Formula	Space group	System	Functional	Result	experiment
FeCo5Pd	R3m	-2.4% uniaxial strain along [11-20]	EAM (force field)	volume 11.8 Å³ per atom	-
zinc diarsenide (ZnAs2)	P-3m1	-	SCAN+rVV10	density of states within about 0.2 eV of the Fermi level 0.335 states/eV per atom; mean Fermi velocity 9.708 10⁵ m/s	-
perovskite KTO	-	-	LDA	bulk modulus 218 GPa	bulk modulus = 235 GPa (cubic perovskite, adiabatic)
lithium indium bismuth chloride (Li2InBiCl6)	R-3	-	GGA-PBEsol	hole mass (harmonic mean over directions) 0.692 m_e	-
V-Ru compound V3Ru2	P4/mmm	under biaxial strain of +1% in the (110) plane	r²SCAN	lattice constant a 2.978 Å; lattice constant c 15.16 Å; density 8.771 g/cm³; mean distance to the nearest neighbour 2.556 Å; shortest distance from V to its first shell of neighbours 2.540 Å; longest distance from V to its first shell of neighbours 3.060 Å	-
Y3Ta2N5O2	I4/mmm	same cell size and shape as La3Ta2N5O2	HSE	computed smallest direct gap 1.545 eV	-
Sr3MoO6	C2/m	-0.75% uniaxial strain along [010]	r²SCAN	volume 14.8 Å³ per atom	-
C14H8S2	P21/c	-	GW (G0W0@PBEsol)	computed band gap 4.27 eV	optical gap = 3.25 eV (powder, absorption edge in diffuse reflectance)